{"formula": "Rh2Al3", "sg": "P-3m1, no. 164", "xc": "HSE06 hybrid DFT", "calculated band gap Eg [eV]": 0.00}
{"formula": "Sc5Al3N8", "sg": "P2/m, no. 10", "case": "nitrogen-site phosphorus (P_N) (site 2 of 4), substitution level 1/16", "xc": "r2SCAN meta-GGA", "calculated largest spacing between adjacent energy levels near the Fermi level [eV]": 0.205, "calculated occupied-unoccupied gap [eV]": 0.205}
{"formula": "Mo2As3P", "sg": "P1, no. 1", "xc": "r2SCAN meta-GGA", "avg. NN distance (As) [Å]": 2.353}
{"formula": "Sc8As3Se4", "sg": "C2/m, no. 12", "xc": "r2SCAN meta-GGA", "N(E) within ~0.4 eV of EF [states/eV per atom]": 0.469}
{"formula": "(11-20) Rh3Co4 surface", "sg": "R3m, no. 160", "case": "6.5 Å thick film", "xc": "vdW-DF-C09", "N(E) within ~0.2 eV of EF [states/eV per atom]": 1.470, "degree of spin polarisation around EF [%]": -20.79, "maximum site-projected spin moment [μB]": 1.894}
{"formula": "Zr3TiSeTe7", "sg": "P3m1", "case": "Bi substituting for Te (site 6 of 7), 1 in 21", "xc": "DFT-LDA", "N(E) within ~0.4 eV of EF [states/eV per atom]": 0.516}
{"formula": "In3GaN2As2", "sg": "Cmm2, no. 35", "xc": "TM", "N(E) within ~0.4 eV of EF [states/eV per atom]": 0.151}
{"formula": "CdIn2SnAsP3", "sg": "Cm, no. 8", "xc": "DFT (PBEsol)", "arithmetic mean of the Voigt and Reuss shear moduli [GPa]": 29.69, "VRH Young's modulus [GPa]": 76.95, "mixing energy relative to CdIn2SnAs4 and CdIn2SnP4 in the I-42m structure [meV per atom]": 2.777, "isotropic Poisson ratio (VRH)": 0.296, "polycrystalline longitudinal elastic wave velocity vl [km/s]": 4.513, "speed of sound (shear waves, polycrystal) [km/s]": 2.429}
{"formula": "In5Ga3Se5S3", "sg": "P3m1, no. 156", "case": "neutral indium vacancy (V_In) (site 4 of 5), 48-atom simulation cell, with respect to the elemental phases", "xc": "rVV10", "formation enthalpy [eV]": 3.06}
{"formula": "ZrRh3Zn2", "sg": "P-3m1", "case": "V substituting for Zr, 1 in 6", "xc": "DFT (PBEsol)", "substitution energy [eV]": 1.22}
{"formula": "Cu3Au5", "sg": "Amm2, no. 38", "xc": "r2SCAN meta-GGA", "formation energy per atom [eV atom⁻¹]": -0.02}
{"formula": "(1 1 0) VW3Cr4 surface", "sg": "P4/mmm, no. 123", "case": "4.2 Å thick film", "xc": "HSE06 hybrid DFT", "N(E) within ~0.2 eV of EF [states/eV per atom]": 0.975}
{"formula": "La2Pd4Sb3As", "sg": "P-4m2", "case": "neutral La vacancy, 30-atom cell", "xc": "r²SCAN+SOC", "N(E) within ~0.4 eV of EF [states/eV per atom]": 0.444}
{"formula": "CaRhGe2", "sg": "C2/m, no. 12", "case": "neutral germanium vacancy (V_Ge) (site 3 of 3), 32-atom simulation cell, with respect to the elemental phases", "xc": "HSE06 hybrid DFT", "remark": "doubtful: it includes the strain energy of another functional's geometry", "formation enthalpy [eV]": 1.70}
{"formula": "(0 0 1) ScSeS surface", "sg": "C2/m, no. 12", "case": "15.1 Å thick film", "xc": "r2SCAN meta-GGA", "E_surf [J m-2]": 0.37}
{"formula": "Ag3CuF8", "sg": "R-3m, no. 166", "case": "neutral antisite copper on the silver sublattice (Cu_Ag), 24-atom host supercell", "xc": "HSE06 hybrid DFT", "calculated occupied-unoccupied gap [eV]": 0.000, "net spin magnetic moment per cell [μB]": 0.000, "maximum site-projected spin moment [μB]": 1.173}
{"formula": "In4N3P", "sg": "P3m1, no. 156", "case": "indium-site gallium (Ga_In) (site 2 of 4), substitution level 1/16", "xc": "HSE06 hybrid DFT", "N(E) within ~0.4 eV of EF [states/eV per atom]": 0.063}
{"formula": "Sb8Se5STe6", "sg": "Cm", "xc": "rev-vdW-DF2", "mixing energy relative to Sb4Se3Te3 and Sb4S3Te3 in the R3m structure [meV per atom]": -0.428}
{"formula": "purple gold (AuAl2)", "case": "gold-site ruthenium (Ru_Au), substitution level 1/8", "xc": "DFT-LDA", "N(E) within ~0.4 eV of EF [states/eV per atom]": 0.354}
{"formula": "Ti4Sb4Te3Se", "sg": "C2, no. 5", "xc": "r2SCAN meta-GGA", "ρ_calc [g cm⁻³]": 6.904, "average nearest-neighbor distance [Å]": 2.764, "unit-cell edge length a [Å]": 6.794, "length of lattice vector b [Å]": 12.93, "lattice parameter c [Å]": 6.797, "β (conventional cell) [deg]": 113.3}
{"formula": "LaCu2GaGe", "sg": "I4mm, no. 107", "xc": "HSE12s", "N(E) within ~0.4 eV of EF [states/eV per atom]": 0.312}
{"formula": "L12 Fe3Pt", "sg": "Pm-3m", "case": "Ti substituting for Fe, 1 in 24", "xc": "DFT (PBEsol)", "remark": "doubtful", "substitution energy [eV]": -1.51}
{"formula": "Ba4Hg2AsP3", "sg": "Cm, no. 8", "xc": "DFT (PBEsol)", "volume per atom [Å³/atom]": 29.8}
{"formula": "NiAl8", "sg": "I4/mmm, no. 139", "xc": "r2SCAN meta-GGA", "unit-cell edge length a [Å]": 8.317, "lattice parameter c [Å]": 3.905}
{"formula": "(0 1 0) Fe2C surface", "sg": "Pbcm, no. 57", "case": "4.9 Å thick film", "xc": "r2SCAN meta-GGA", "N(E) within ~0.2 eV of EF [states/eV per atom]": 0.584, "degree of spin polarisation around EF [%]": -50.55, "maximum site-projected spin moment [μB]": 3.045}
{"formula": "Hf3Zr2S6Se4", "sg": "P3m1, no. 156", "case": "neutral selenium vacancy (V_Se) (site 3 of 4), 45-atom host supercell", "xc": "HLE16", "net spin magnetic moment per cell [μB]": 1.998, "maximum site-projected spin moment [μB]": 0.552}
{"formula": "(1 0 1) Fe4Zn3 surface", "sg": "I4/mmm, no. 139", "case": "8.6 Å thick film", "xc": "DFT (PBEsol)", "N(E) within ~0.2 eV of EF [states/eV per atom]": 0.872, "degree of spin polarisation around EF [%]": -24.27, "maximum site-projected spin moment [μB]": 2.727}
{"formula": "Pb6SnSe4Te3", "sg": "Cm, no. 8", "case": "neutral antisite selenium on the lead sublattice (Se_Pb) (site 4 of 6), 42-atom host supercell", "xc": "MGGAC", "net spin magnetic moment per cell [μB]": 2, "maximum site-projected spin moment [μB]": 0.579}
{"formula": "fergusonite LaNbO4", "case": "lanthanum-site potassium (K_La), substitution level 1/4", "xc": "HSE06 hybrid DFT", "calculated largest spacing between adjacent energy levels near the Fermi level [eV]": 2.476, "calculated occupied-unoccupied gap [eV]": 0.000, "net spin magnetic moment per cell [μB]": 2, "maximum site-projected spin moment [μB]": 0.518, "experiment": "undoped LaNbO4 (monoclinic fergusonite, C2/c): band gap = 4.35 eV (powder, UV-vis diffuse reflectance)"}
{"formula": "Ag4HgGe2S7", "sg": "Cc", "case": "Si substituting for Ge (site 1 of 2), 1 in 4", "xc": "DD-r²SCANH", "calculated largest spacing between adjacent energy levels near the Fermi level [eV]": 1.852, "calculated occupied-unoccupied gap [eV]": 1.852}
{"formula": "V2W", "sg": "P63/mmc, no. 194", "case": "neutral vanadium vacancy (Vac_V) (site 2 of 2), 36-atom host supercell", "xc": "HSE06 hybrid DFT", "N(E) within ~0.4 eV of EF [states/eV per atom]": 0.492}
{"formula": "CaMgCu", "sg": "P21/c, no. 14", "case": "magnesium-site tin (Sn_Mg), substitution level 1/8", "xc": "r2SCAN meta-GGA", "substitution energy [eV]": -1.13}